Simulation summary

Ba2LaTaO6 in C2/m, monoclinic, uniaxial strain ε = +1% along [100] by r2SCAN => calculated band gap 4.12 eV
Ag2BiSbO4 in C2, monoclinic, constrained to the K2BiSbO4 lattice by HSE06 => calculated band gap 2.24 eV
Bi4Zr3O12 in I4/mmm, tetragonal by r2SCAN+D3(BJ) => calculated band gap 1.37 eV
WMnSe4 in C2/m by LDA => calculated band gap 0.00 eV
Ca4Ir2Pt2AlGa in C2, monoclinic by HSE06 => calculated band gap 0.00 eV
monoclinic zirconium oxide by mBJ => calculated band gap 4.61 eV; vs experimental value: band gap 5.5 eV
MgLaNi in C2/m, at 2 GPa by HSE06 => calculated band gap 0.00 eV
BaCuSi in P63/mmc, hexagonal by HSE12 => calculated band gap 0.00 eV
Ir2Pd2CoNi3Si4 in Fmm2, orthorhombic by r2SCAN => calculated band gap 0.00 eV
SnSiC3 in R3m, rhombohedral by r2SCAN+rVV10 => calculated band gap 0.00 eV
SmCo3B2 in P6/mmm, hexagonal by r2SCAN => calculated band gap 0.00 eV
Ti2PtAl3 in P63/mmc, hexagonal by HSE06 => calculated band gap 0.00 eV